Mn4Ir3PtSn4 in P-43m, spins parallel; GGA-PBEsol; highest spin moment of any atom: 3.410 μ_B; electronic density of states near the Fermi level (within about 0.4 eV): 0.813 states/eV per atom; spin polarization around the Fermi energy: -26.89 %
CsK2RhO2 in I4/mmm; DFT-LDA; highest spin moment of any atom: 1.276 μ_B
MoAsF6 in R-3; GGA-PBEsol; highest spin moment of any atom: 2.443 μ_B; median energy of optical transitions: 7.090 eV
PNi2GaO6 in R3; vdW-DF-cx+U; highest spin moment of any atom: 1.774 μ_B
CrNiF6 in R-3, -2% biaxial strain in the (0001) plane; r2SCAN+rVV10; highest spin moment of any atom: 1.823 μ_B; E(ε) − E(0): 2.075 meV atom⁻¹; mean in-plane stress (negative in compression): -1.589 GPa
Na2FeBr4 in Cmmm, spins 120° spiral; GGA-PBEsol; highest spin moment of any atom: 3.451 μ_B
GdHgAsO in P4/nmm; LC-ωPBE; highest spin moment of any atom: 6.812 μ_B
CsGdS2 in R-3m; r²SCAN; highest spin moment of any atom: 6.768 μ_B
α-O in C2/m, at 3 GPa; r2SCAN+D3(BJ); highest spin moment of any atom: 0.658 μ_B
KRbNaHoF6 in F-43m; B3LYP; highest spin moment of any atom: 3.921 μ_B
Gd2S2Te in P-3m1, on the lattice of Ac2S2Te; SOGGA; highest spin moment of any atom: 6.769 μ_B
LaV2O6 in C2/m, +1.5% biaxial strain in the (010) plane; GGA-PBEsol; highest spin moment of any atom: 0.356 μ_B; E(ε) − E(0): 1.273 meV atom⁻¹; mean in-plane stress (negative in compression): 1.021 GPa
SrMg2NiF8 in P2/m; HISS; highest spin moment of any atom: 1.822 μ_B
SrCaIrGaO6 in Cm, +2% uniaxial strain along [001]; HSE; highest spin moment of any atom: 1.237 μ_B
Sc3TiO in Pm-3m, on the lattice of Sc3SnO; SCAN (remark: doubtful: differences from other cells or methods may come from unequal k-meshes, smearings or other settings); highest spin moment of any atom: 1.409 μ_B
C4H12Br4FeAs in F-43m; rVV10; highest spin moment of any atom: 3.674 μ_B; Poisson's ratio (Hill): 0.279
TiMnCrO6 in P312, +1.2% shear strain between [0001] and [1-100]; HSE (remark: not the ground state); highest spin moment of any atom: 2.910 μ_B
ReTe2Cl12 in P-1, -1.2% uniaxial strain along [001]; rev-vdW-DF2; highest spin moment of any atom: 2.188 μ_B; E(ε) − E(0): 0.445 meV atom⁻¹; σ (uniaxial, tension positive): -0.286 GPa
NiCO5 in P1, spins up-up-down-down; LDA+U; highest spin moment of any atom: 1.457 μ_B; relative energy E_rel (ferromagnetic start = 0): 0.744 meV per Ni atom
SrBiFeNbO6 in R3, -0.75% biaxial strain in the (0001) plane; r²SCAN; highest spin moment of any atom: 3.538 μ_B; E(ε) − E(0): 1.232 meV atom⁻¹; mean in-plane stress (negative in compression): -2.015 GPa
Cu4As6N12O in I-43m, at 12 GPa; r²SCAN; highest spin moment of any atom: 0.558 μ_B
K3CeSb2S8 in P21/c; HSE; highest spin moment of any atom: 0.980 μ_B
La2FeAlO6 in C2/m, +3% biaxial strain in the (001) plane; optB88-vdW; highest spin moment of any atom: 3.923 μ_B
V2MoSe6 in P-6m2, +2% uniaxial strain along [11-20]; HSE; highest spin moment of any atom: 1.291 μ_B
LiCrTe2 in P-3m1, spins 120° spiral; GGA-PBEsol; highest spin moment of any atom: 3.021 μ_B; magnetic energy difference ΔE vs. the FM-start calculation: -2.428 meV per Cr atom [experiment: LiCrTe2 (P-3m1): ordered moment 3.09 μB (for Cr, 1.8 K, neutron powder diffraction)]
1:2 ordered perovskite barium nickel niobate, -1.5% uniaxial strain along [11-20]; BEEF-vdW; highest spin moment of any atom: 1.587 μ_B [experiment: unstrained Ba3NiNb2O9 (P-3m1): ordered moment 1.81 μB (for Ni, 2 K, neutron powder diffraction)]
AuCu3-type PuAl3, +3% biaxial strain in the (001) plane; DFT-LDA (remark: doubtful: the result may have an error that comes from the set-up or the analysis); highest spin moment of any atom: 4.790 μ_B
Rb3RhO4 in I4/mmm, -2% uniaxial strain along [100]; r²SCAN; highest spin moment of any atom: 0.932 μ_B; E(ε) − E(0): 1.801 meV atom⁻¹; σ (uniaxial, tension positive): -1.393 GPa
Tl2MnSnTe4 in I-42m, +2% biaxial strain in the (001) plane; HSE; highest spin moment of any atom: 4.482 μ_B
TiMn2Pt in P4/mmm, spins parallel; GGA-PBEsol; highest spin moment of any atom: 2.072 μ_B; electronic density of states near the Fermi level (within about 0.4 eV): 1.152 states/eV per atom; spin polarization around the Fermi energy: -32.78 %
Sr3CoNbO7 in Aea2; PBE+U; highest spin moment of any atom: 2.940 μ_B
CaMn3SiGe3O12 in R-3; MS1 (remark: not the ground state); highest spin moment of any atom: 4.575 μ_B